Simulation summary

crystal  space group  case  method  result  measured
Ga₂NP  P3m1  +1% biaxial strain in the (0001) plane  PET-OMAD-S (machine-learned potential)  strain energy per atom 1.966 meV per atom; ⟨σ∥⟩ (tension positive) 2.100 GPa  -
WTa3Se6Te2  P3m1  -  rev-vdW-DF2  mean atomic volume 23.0 Å^3/atom  -
Fe₄CoPt₅ intermetallic  P4/mmm  -  DFT (PBEsol)  E_f -0.17 eV per atom  -
TaWC₂ (tantalum tungsten carbide)  R3̄m  +3.6% uniaxial strain along [0001], other dimensions held  PET-OMat-S (machine-learned potential)  strain energy per atom 21.98 meV per atom; uniaxial stress (tension positive) 17.35 GPa  -
AlBN₂  P4̄m2  -  HSE06 hybrid DFT  theoretical lowest direct band-gap energy E_dir 4.400 eV  -
Ge₅Si₇  Pmm2  -  r2SCAN meta-GGA  direction-averaged hole mass mh (harmonic mean) 0.170 m_0  -
ordered Mg₀.₅Zn₀.₅O  P3m1  +1.5% biaxial strain in the (0001) plane  DFT (PBE)  direction-averaged hole mass mh (harmonic mean) 1.127 m_0  -
W₄Cr intermetallic  R3̄m  -2% biaxial strain in the (11-20) plane  r2SCAN meta-GGA  density of states N(E) averaged over approximately EF ± 0.2 eV 0.469 states/eV per atom; strain energy per atom 21.69 meV per atom; ⟨σ∥⟩ (tension positive) -11.90 GPa  -
fcc Ta  -  -  revPBE  density of states N(E) averaged over approximately EF ± 0.2 eV 1.229 states/eV per atom; Fermi-surface average of vF 5.467 10⁵ m/s; E − E_bcc 226.4 meV per atom  -
Sn₂Si₃CGe₄  R3m  +3% biaxial strain in the (0001) plane  LAK  density of states N(E) averaged over approximately EF ± 0.2 eV 0.061 states/eV per atom; strain energy per atom 21.32 meV per atom; ⟨σ∥⟩ (tension positive) 4.768 GPa  -
Si2GeN4  P21/m  +2.4% biaxial strain in the (100) plane, other dimensions held  GFN1-xTB (tight binding)  direction-averaged hole mass mh (harmonic mean) 2.212 m_0; strain energy per atom 16.46 meV per atom; ⟨σ∥⟩ (tension positive) 8.816 GPa  -
HfGeO₄  P4̄m2  -  SevenNet-l3i5 (machine-learned potential)  mean atomic volume 10.8 Å^3/atom  HfGeO4 (I41/a): volume = 10.34 Å³/atom (diffraction)